First-principles data

Task: estimate the PET-OMAD-S (machine-learned potential) result for wurtzite aluminum antimonide (P6₃mc, No. 186).
Answer: cell volume per atom 29 Å^3/atom
Measurements on AlSb (F-43m) find a volume of 28.86 Å³/atom (diffraction).

Q: What does r2SCAN meta-GGA give for ordered Al₂P₀.₅Sb₀.₅Bi (P3m1, No. 156)?
A: The cell volume per atom is 28 Å^3/atom.

Q: What does DFT (PBE) give for CoAgAlSb (Pmn21)?
A: The calculated bandgap is 0.0 eV.

Task: estimate the HSE06@PBE result for ordered In₁.₅Ga₀.₅O₃ (R3, No. 146) ((0001)-plane biaxial strain: -3%, cell clamped out of plane).
Answer: calculated bandgap 3.4 eV

Task: estimate the DFT (PBE) result for B2 CoAl (Pm-3m).
Answer: D(E) averaged from about 0.2 eV below to about 0.2 eV above E_F 0.440 states/eV per atom, mean magnitude of the group velocity on the Fermi surface 3.130 10⁵ m/s and relative total energy (P2/m phase taken as zero) -182.7 meV atom⁻¹

Task: estimate the DFT (PBEsol) result for Ru₂Si (Pnma, No. 62).
Answer: D(E) averaged from about 0.4 eV below to about 0.4 eV above E_F 0.777 states/eV per atom

Task: estimate the DFT-LDA result for LaScN2 (P4/mmm) (remark: doubtful: differences from other cells or methods may come from unequal k-meshes, smearings or other settings).
Answer: lowest zone-center optical phonon frequency (negative if imaginary) -497.8 cm⁻¹

Task: estimate the DFT (PBEsol) result for ordered Sn₀.₅Ge₀.₂₅Si₀.₂₅O₂ (Cmm2, No. 35) (-3.6% (010) biaxial strain).
Answer: lattice parameter a 6.177 Å, cell parameter along the b axis 6.515 Å, unit-cell parameter c 5.810 Å, ρ 6.621 g/cm^3, avg. NN distance r_NN 1.836 Å and minimum distance from Si to its nearest neighbors 1.737 Å